Calculated properties

Crystal, Symmetry, System, Functional, Remark, Highest zone-center phonon frequency [cm⁻¹], lab value
BaCaHf2O6, P4/mmm, -, GGA-PBE, without LO-TO splitting, 788, -
dhcp Mg, P63/mmc, -, CHGNet 0.3.0 (machine-learned potential), without LO-TO splitting, 168, "Mg (hcp, P63/mmc): highest zone-centre phonon 7.23 THz (290 K, Γ3+ mode, from force-constant fit to measured phonon data)"
HfZrN2, P4mm, -, PET-MAD-S 1.6 (machine-learned potential), without LO-TO splitting, 506, -
HfTi2VO8, P-4m2, -, PET-OMat-S (machine-learned potential), without LO-TO splitting, 692, -
L10 PdNi, -, -, GGA-PBEsol, without LO-TO splitting, 256, -
β-cobalt monoaluminide, -, external pressure of 6 GPa, GGA-PBEsol, without LO-TO splitting, 360, -
InAlAsSb, Pmm2, -, PET-OMat-S (machine-learned potential), without LO-TO splitting, 313, -
quartz (silicon(IV) oxide), P3_221, biaxially strained by +2% in the (0001) plane, PET-OMAD-S (machine-learned potential), without LO-TO splitting, 1127, "unstrained SiO2 (P3221): highest zone-centre phonon 1157 cm⁻¹ (1.5 K, infrared reflectivity fit)"